formula & symmetry & system & functional & remark & calculated VBM–CBM gap [eV] & measured \\
\hline
Ni3Si & Fm-3m & on the lattice of Mn3Si & hybrid DFT (HSE06) & - & 0.00 & unstrained Ni3Si (Pm-3m): band gap = 0 eV (metallic, no gap) \\
InSbF6 & C2/m & - & B3LYP & doubtful: the cell may not be fully relaxed & 4.57 & - \\
OF$_{2}$ (oxygen difluoride) & No. 62 & under 2 GPa pressure & HSE06+D3(BJ) & - & 5.15 & - \\
C14 TaCo$_{2}$ & No. 194 & - & DFT (PBEsol) & - & 0.00 & - \\
TiNiAl3 & P3m1 & on the lattice of TiAgAl3 & DFT (r2SCAN) & - & 0.00 & - \\
LaLuAl$_{2}$O$_{6}$ & No. 164 & under 15 GPa pressure & DD-RSH-CAM & - & 6.89 & - \\
NaP$_{3}$O$_{8}$ & No. 12 & -3% uniaxial deformation along [001] & GW (G₀W₀@HSE06) & - & 8.72 & - \\
ZnHfN$_{2}$ & No. 156 & - & B3PW91 & - & 3.76 & - \\
CrNiSi & No. 62 & spin spiral, turn angle 90° & DFT (r2SCAN) & - & 0.00 & - \\
Co$_{2}$Te & No. 63 & - & SCAN+rVV10 & - & 0.00 & - \\
NbAl$_{6}$ & No. 12 & - & hybrid DFT (HSE06) & - & 0.00 & - \\
GdNbO$_{4}$ (gadolinium niobate) & No. 15 & +2% biaxial strain parallel to (001) & hybrid DFT (HSE06) & doubtful: the k-points may have missed a band edge, or a crossing of bands & 5.27 & GdNbO4 (C2/c): optical gap = 4.93 eV (from a fit that allows for excitons, at an unstated temperature, by diffuse reflectance, on a powder) \\
CrMn$_{2}$Ni & No. 225 & - & DFT (LDA) & doubtful & 0.00 & - \\
MnCr$_{3}$Pt$_{12}$ & No. 229 & - & DFT (r2SCAN) & - & 0.00 & - \\
ZrTeSe4 & C2/m & +3% biaxial strain in the (100) plane & GW (G₀W₀@r2SCAN) & - & 0.93 & - \\
Ca$_{2}$Ag$_{3}$Ga & No. 166 & - & DFT (PBEsol) & - & 0.00 & - \\